We ran PBEsol on CrTaO4 [I41md] and found that its lattice constant a is 6.577 Å, its c-axis lattice parameter is 5.969 Å, its mass density is 7.639 g/cm3, its ⟨d_NN⟩ is 1.943 Å, its minimum distance from Ta to its nearest neighbors is 1.928 Å and its longest Ta–neighbour distance in the first coordination sphere is 2.032 Å.

We ran PBEsol on TiWC [P3m1, trigonal] (under 5 GPa) and found that its average volume per atom is 12.1 Å3/atom.

We ran PBEsol on MnFe3 [P-6m2, hexagonal] and found that its formation energy per atom is -0.04 eV per atom.

We ran LDA (VWN) on Nd2CuO4 [I4/mmm] (+4.5% uniaxial strain along [100]) and found that its magnetic moment per atom is 0.80 μB/atom.

We ran PBEsol on NbMoN2 [P-3m1, trigonal] and found that its B_0 is 355 GPa.

We ran PBEsol on an ultrathin sheet of WSSe (biaxial strain ε_∥ = +1%) and found that its CBM depth below vacuum is 3.80 eV.

When CoFe [R-3m, rhombohedral] is calculated with r²SCAN (remark: doubtful: it includes the strain energy of another functional's geometry), the energy per atom referenced to the Cmmm structure is 140.4 meV/atom.

We ran PBEsol on an ultrathin sheet of manganous iodide (uniaxially strained by -1% along a shortest lattice vector) and found that its CBM depth below vacuum is 4.22 eV.

We ran WC on ordered In0.75Al0.25Sb [R3m, rhombohedral] and found that its average volume per atom is 33.7 Å3/atom.

We ran PBEsol on CrGe2Se3 [Immm] and found that its DOS near E_F (about ±0.2 eV) is 0.268 states/eV per atom, its spin polarization near the Fermi level is 99.58 % and its maximum spin magnetic moment on a single atom is 3.342 μ_B.

When SnCuO2 [P4mm, tetragonal] is calculated with PBE+D3 (remark: doubtful: it includes the strain energy of another functional's geometry), the formation energy per atom is -0.79 eV per atom.

When NbWS2Se2 [P-6m2, hexagonal] (under 1.5 GPa) is calculated with PBE+D3(BJ), the average volume per atom is 18.6 Å3/atom.

When Sr2OI2 [Ibam] is calculated with PBE, the longest Sr–neighbour distance in the first coordination sphere is 2.396 Å.

When Zn2GaAl3O8 [Cm, monoclinic] (uniaxial strain ∥ [001]: -3%) is calculated with PBE, the longest Ga–neighbour distance in the first coordination sphere is 2.086 Å and the mean ε_trans is 1.106 %.

We ran PET-OMAD-S (machine-learned potential) on In4AlSb2As3 [R3m, rhombohedral] (remark: without LO-TO splitting) and found that its maximum zone-center phonon frequency (no LO-TO splitting) is 343 cm⁻¹.

When InAl2SbAs2 [Imm2, orthorhombic] is calculated with HSE06@PBE, the computed E_g is 0.91 eV.

We ran PBEsol on Ge3As4 [I-43d] and found that its average volume per atom is 22.1 Å3/atom.

When GeSc2Se2Te2 [I-4m2, tetragonal] (ε_biax = -2% in the (001) plane) is calculated with r²SCAN, the average volume per atom is 25.3 Å3/atom.

When beta-chromium orthophosphate is calculated with PBE+U, the average volume per atom is 10.9 Å3/atom. As measured, CrPO4 (Imma) has a volume of 11.74 Å³/atom (diffraction).

When an ultrathin sheet of indium monochloride is calculated with RPBE, the CBM depth below vacuum is 2.13 eV.

We ran PBEsol on RbTe2Se6 [R-3m, rhombohedral] (under 2 GPa) and found that its average volume per atom is 31.5 Å3/atom.

When GaAl2N3 [Pm] (+0.5% uniaxial strain along [010]) is calculated with PBE, the computed minimum direct band gap is 2.999 eV. In experiments on GaAl2N3 (alloy, P63mc), the band gap is 4.87 eV (film, optical transmittance and reflectance).

We ran PBEsol on ordered Si0.5Ge2.5N4 [Pm, monoclinic] (ε_biax = -3% in the (010) plane) and found that its longest Si–neighbour distance in the first coordination sphere is 1.772 Å and its out-of-plane strain normal to (010) is 1.557 %.

When lead hafnium oxide [P4mm, tetragonal] is calculated with HSE06, the computed minimum direct band gap is 3.727 eV. Experiment gives PbHfO3 (perovskite, Pbam) a band gap of 3.4 eV (optical measurement).

When CdSnO2 [P4/nmm] (at 4.5 GPa) is calculated with PBEsol, the average volume per atom is 18.3 Å3/atom.

We ran PET-MAD-S 1.6+D3(BJ) (machine-learned potential) on Al4PAs3 [Pmm2] (+2.25% biaxial strain in the (001) plane, other dimensions held) and found that its strain energy is 10.88 meV/atom and its average in-plane normal stress (+ tensile, − compressive) is 3.372 GPa.

When rock-salt HfN [Fm-3m] is calculated with PBE, the B_0 is 270 GPa. Experiment gives it a bulk modulus of 306 GPa (rock salt, from single-crystal elastic constants).

When BaPbPBr [Pmm2] is calculated with LAK, the computed E_g is 0.41 eV.

We ran SevenNet-0 (machine-learned potential) on HfZr2TiO8 [C222, orthorhombic] and found that its formation energy per atom is -3.33 eV per atom.

We ran HSE06@PBE on Al6PAs3Sb2 [Cm, monoclinic] and found that its computed E_g is 1.44 eV.

When an ultrathin sheet of AgInI2 (uniaxially strained by +1.6% along a shortest lattice vector) is calculated with LDA, the valence band maximum below the vacuum level is 5.41 eV.

When GeSiO4 [Cmmm] (+3% uniaxial strain along [010], other dimensions held) is calculated with PET-MAD-S 1.6 (machine-learned potential), the lowest optical phonon frequency at Γ (imaginary shown as negative) is 202.0 cm⁻¹.